Computed values

- Sc<sub>4</sub>Se<sub>5</sub>S in Pm: r2SCAN computed band gap 1.36 eV
- TiW<sub>2</sub>C<sub>2</sub> in Immm: GAM computed band gap 0.00 eV
- zinc-blende magnesium telluride, -1% strain applied along the [001] axis: GW (G0W0 from r2SCAN) computed band gap 4.00 eV; vs measured: unstrained MgTe (F-43m): band gap = 3.5 eV (quoted in the Experimental column of Table 1)
- MgZn3Se2STe in Pm: r2SCAN computed band gap 1.62 eV
- LiCdAs in P6<sub>3</sub>mc: HSE06 computed band gap 0.46 eV
- ReAlSi in P4/nmm: r2SCAN-L computed band gap 0.54 eV
- Hf2SiO in P63/mmc, +1.5% biaxial strain in the (0001) plane, other dimensions held: HSE06 computed band gap 0.00 eV
- Lu<sub>2</sub>TeS in R3m: HISS computed band gap 0.00 eV
- PbSe in R3m: HSE06 computed band gap 1.96 eV; vs measured: PbSe (halite, Fm-3m): band gap = 0.27 eV
- Hf<sub>2</sub>Ga in I4/mcm: HSE12+SOC computed band gap 0.00 eV; vs measured: band gap = 0 eV (C16 (Al2Cu type), a metal, no gap)
- Sc4SbS4 in I4/m: LDA computed band gap 0.00 eV
- Fe<sub>7</sub>Ga in I4/mmm, ε<sub>biax</sub> = -1.5% in the (110) plane: HSE06 computed band gap 0.00 eV
- beta-zirconium molybdate, -0.75% strain applied along the [001] axis: PBEsol computed band gap 2.94 eV
- AgPdSn2 in P4/mmm: HSE06 computed band gap 0.00 eV
- CsNS<sub>3</sub> in R3m, same cell size and shape as FrNS<sub>3</sub>: HSE06 computed band gap 0.90 eV
- MgAg<sub>2</sub>Al<sub>2</sub> in C2/m, ε<sub>biax</sub> = +3.6% in the (001) plane: LDA computed band gap 0.00 eV
- Zr<sub>3</sub>VC<sub>4</sub> in Cmmm, same cell size and shape as Zr<sub>3</sub>TaC<sub>4</sub>: HSE06 computed band gap 0.00 eV
- Cs<sub>2</sub>SnBrCl<sub>3</sub>I<sub>2</sub> in Fmm2, ε<sub>biax</sub> = +3% in the (100) plane: DD-RSH-CAM computed band gap 3.43 eV
- InGa<sub>2</sub>Al<sub>3</sub>Sb<sub>6</sub> in P3m1, at 4 GPa: HSE06 computed band gap 1.02 eV
- AlTiPt<sub>6</sub> in P4/mmm: HSE06 computed band gap 0.00 eV
- ZnIn<sub>4</sub>Sb<sub>4</sub>S in R3m: HSE12s computed band gap 0.32 eV
- Lu<sub>2</sub>Al<sub>2</sub>GaN<sub>5</sub> in R-3m, [1-100] axis strained by -3.6%, remaining dimensions unchanged: HSE06 computed band gap 1.93 eV
- Y<sub>2</sub>ScInN<sub>4</sub> in P4mm: SCAN computed band gap 0.85 eV
- K2LiAs in R3m: revPBE0 computed band gap 1.52 eV